DFT results

PET-OMAD-S+D3(BJ) (machine-learned potential) run on Cd2AsI (P3m1) finished: bulk modulus K = 32 GPa
PBE+D3(BJ) run on In3GaSe3S (P3m1) finished: E_form = -0.52 eV/atom
PBEsol+SOC run on SnSiS2Se2, 2D sheet, both in-plane lattice constants changed by +1.2% (remark: doubtful) finished: valence band maximum below the vacuum level = 5.80 eV
HSE06 run on Cs2MnTe2 (Ibam) finished: maximum local spin moment = 4.488 μB
PBE run on In5PdSn2 (Pmm2) finished: N(E) within ~0.2 eV of E_F = 0.432 states/eV per atom
PBE run on GaAlN2 (R3m), +3% biaxial strain in the (0001) plane finished: orientationally averaged effective hole mass (harmonic average) = 0.556 m_0, strain energy = 25.88 meV atom⁻¹, ⟨σ_∥⟩ (tension positive) = 11.84 GPa
PBE run on FeCo7 (Cmm2) finished: E_form = 0.01 eV/atom
r²SCAN run on Ti2WGe6 (C222), biaxial ε_∥ = -1.5%, (001) plane finished: unit-cell parameter a = 4.818 angstrom, b = 8.351 angstrom, lattice parameter c = 6.737 angstrom, mass per unit volume = 8.765 g/cm3, mean nearest-neighbour (NN) spacing = 2.632 angstrom, shortest bond length from W to its first coordination sphere = 2.653 angstrom
PBEsol run on ScAl5N6 (P3m1) finished: elastic-constant Debye temperature T_D = 768.1 K
PBEsol run on AgCu2Al (R-3m) finished: N(E) within ~0.2 eV of E_F = 0.279 states/eV per atom
PBEsol run on TiCu (P-6m2), at 7.5 gigapascals finished: cell volume per atom = 13.0 Å^3/atom [experiment: TiCu (P4/mmm) at ambient pressure: volume 14.08 Å³/atom (diffraction)]
PET-OMAD-S (machine-learned potential) run on In4S5Se (C2), uniaxial strain ∥ [100]: +1%, transverse dimensions constant finished: lowest Γ-point phonon frequency excluding acoustic modes (imaginary reported as negative) = 56.15 cm^-1
PBEsol run on Zr3TiO8 (Amm2) (remark: doubtful: it includes the strain energy of another functional's geometry) finished: E_form = -3.38 eV/atom
r2SCAN+D4 run on Cd4Se3S (P-43m) (remark: without LO-TO splitting) finished: ω_max(Γ) = 259 cm^-1
LDA run on CuSbF4 (Cmmm), at 12 gigapascals finished: cell volume per atom = 12.6 Å^3/atom
PET-OMat-S (machine-learned potential) run on TaNbC2 (R-3m), at 6 gigapascals finished: lowest Γ-point phonon frequency excluding acoustic modes (imaginary reported as negative) = 102.6 cm^-1
r²SCAN run on Ba3SrSi8 (Cmmm) finished: calculated bandgap = 0.00 eV
PBE run on NaAgClBr (R3m), biaxial ε_∥ = +3%, (0001) plane finished: unit-cell parameter a = 4.267 angstrom, lattice parameter c = 19.02 angstrom, mass per unit volume = 4.089 g/cm3, mean nearest-neighbour (NN) spacing = 2.861 angstrom, shortest bond length from Br to its first coordination sphere = 2.872 angstrom, d_max from Br to its first coordination shell = 3.078 angstrom
HSE06@PBE run on MgCd3O4 (P3m1) finished: calculated bandgap = 1.41 eV
PET-OMat-S (machine-learned potential) run on ZrAs (zirconium monoarsenide) (P63/mmc), NiAs-type starting geometry finished: structural energy difference relative to the P63/mmc form = 38.63 meV atom⁻¹
PET-OMat-S+D3(BJ) (machine-learned potential) run on Al2PCl2Br (P2/m) finished: cell volume per atom = 26.2 Å^3/atom
vdW-DF-cx run on TaSnPt2Te8 (P2/m) finished: N(E) within ~0.4 eV of E_F = 0.564 states/eV per atom
PET-OMat-S (machine-learned potential) run on B2 ZnRh finished: E_form = -0.37 eV/atom
LDA run on Sn2C3Si3 (R3m) finished: N(E) within ~0.2 eV of E_F = 0.236 states/eV per atom
PBEsol run on NiB (P63/mmc), +1% biaxial strain in the (0001) plane finished: lattice strain perpendicular to the (0001) planes = -1.130 %
PBE run on BaC8 (Fddd) finished: E_form = -0.20 eV/atom
PBE run on BiSbSeTe2, sheet, +1% biaxial strain in its plane finished: conduction-band effective mass = 0.09 m_0
PBEsol run on InAg3Li4S4 (P-43m) (remark: without LO-TO splitting) finished: ω_max(Γ) = 362 cm^-1
PBEsol run on Al4SbP3 (P-43m) finished: Voigt–Reuss–Hill shear modulus = 40.45 GPa, Young's modulus (Voigt–Reuss–Hill average) = 103.1 GPa, elastic tensor component C11 = 113.2 GPa, elastic tensor component C12 = 57.48 GPa, elastic tensor component C44 = 51.93 GPa
rVV10 run on GaB3N2As2 (Pmm2), on the lattice of GaB3N2P2 finished: mean nearest-neighbour (NN) spacing = 1.607 angstrom, avg. 1NN shell distance (As site) = 1.924 angstrom
MACE-MPA-0 (machine-learned potential) run on Ce2SrPbO6 (R3), -2% biaxial strain in the (11-20) plane finished: cell volume per atom = 16.4 Å^3/atom
MS2 run on HfZr (Cmmm) finished: cell volume per atom = 21.9 Å^3/atom